Calculations on MoSTe in R3m (-2.4% biaxial strain in the (0001) plane, other dimensions held) with r²SCAN+D3(BJ) yield a lowest optical phonon at the zone centre (negative if imaginary) of 166.4 cm⁻¹. Calculations on ordered Hg$_{0.5}$Zn$_{0.5}$S$_{0.75}$Se$_{0.25}$ in P3m1 with Stillinger-Weber (force field) yield a volume of 22.9 Å³ per atom. With PET-OMat-S (machine-learned potential), we obtain for Fe$_6$CoPt in P4/mmm (biaxially strained by -0.5% in the (001) plane) an energy relative to the unstrained cell of 0.308 meV/atom and a mean in-plane stress, positive in tension of -0.790 GPa. Calculations on Ti$_2$NbVO$_8$ in Cm (biaxially strained by +2% in the (001) plane) with PBE+U yield a computed band gap of 0.00 eV. Calculations on quartz-type GeO$_2$ with PBEsol+D3(BJ) yield a volume of 13.1 Å³ per atom. Experiment gives it a volume of 13.54 Å³/atom (298 K, diffraction). Calculations on Fe$_3$Co$_3$Ni$_2$ in Pmmm (external pressure of 2 GPa) with DFT-PBEsol yield a longest distance from Fe to its first shell of neighbours of 2.506 Å and a change in volume of -0.910 %. Calculations on ordered W$_{0.5}$Mo$_{0.5}$S$_{1.5}$Se$_{0.5}$ in P3m1 with MS2 yield a computed smallest direct gap of 1.646 eV. Calculations on ordered Mg$_{0.5}$Zn$_{0.5}$O in P-4m2 with DFT (LDA) yield a lowest optical phonon at the zone centre (negative if imaginary) of 184.8 cm⁻¹, a mean electronic relative permittivity of 3.708, a long-wavelength refractive index (mean over directions) of 1.925 and a birefringence (extraordinary less ordinary index) of -0.029.